Simulation summary

Within GGA-PBEsol, CuPt-ordered Ga2AsSb in R3m (+1.6% biaxial strain in the (11-20) plane) is found to have a lattice constant a of 4.208 Å, a c lattice constant of 20.76 Å, a calculated density of 5.325 g/cm3, a mean NN distance of 2.521 Å, a minimum first-shell coordination distance d_min of Sb of 2.604 Å and a distance from antimony to the furthest atom in its first coordination sphere of 2.680 Å. Within PET-OMat-S (machine-learned potential), PdAl4 in Ccce is found to have an atomic volume of 17.7 A^3/atom. Within PET-OMAD-S (machine-learned potential), monoclinic TaLaO4 (uniaxially strained by +1% along [010]) is found to have an atomic volume of 14.4 A^3/atom. Experiment gives unstrained TaLaO4 (P21/c) a volume of 13.58 Å³/atom (diffraction). MnFeF4 in Cmmm was studied in SevenNet-0 (machine-learned potential), where its atomic volume equals 13.3 A^3/atom. NaCuH2S2 in Pccm (+0.5% biaxial strain in the (010) plane) was studied in PET-OMat-S+D3(BJ) (machine-learned potential) (remark: doubtful: it relaxed to a cell whose proportions differ from the given one's by over 8%), where its E_strain equals 0.088 meV atom⁻¹ and its mean in-plane stress σ∥ (positive = tensile) equals 0.178 GPa. Within PET-OMAD-S (machine-learned potential), Zr2Hf5N7 in C2/m (ε_biax = +2% in the (010) plane) is found to have an atomic volume of 11.8 A^3/atom. GeSiO4 in Cc was studied in revPBE (remark: doubtful), where its orientationally averaged effective hole mass (harmonic average) equals 3.464 mₑ. RuCo2NiSi4 in R-3m (-3.6% uniaxial strain along [11-20]) was studied in GGA-PBE, where its c lattice constant equals 20.01 Å, its calculated density equals 7.133 g/cm3, its mean NN distance equals 2.388 Å, its minimum first-shell coordination distance d_min of Si equals 2.357 Å, its distance from silicon to the furthest atom in its first coordination sphere equals 3.017 Å and its average Poisson strain equals 1.483 %. pyrite FeS2 in Pa-3 was studied in HSE, where its calculated lowest direct band-gap energy E_dir equals 1.845 eV. Within GGA-PBEsol, Ta4W3 in R-3m is found to have an atomic volume of 17.2 A^3/atom. Within HSE06@PBE, A-type Lu2O3 is found to have a calculated lowest direct band-gap energy E_dir of 5.814 eV. When Lu2O3 (Ia-3) is measured, the band gap is 5.79 eV (optical spectra). Within GGA-PBEsol, MoNbN2 in P-6m2 (under 10 GPa) is found to have a density of electronic states g(E) within roughly 0.2 eV on either side of the Fermi level of 0.371 states/eV per atom.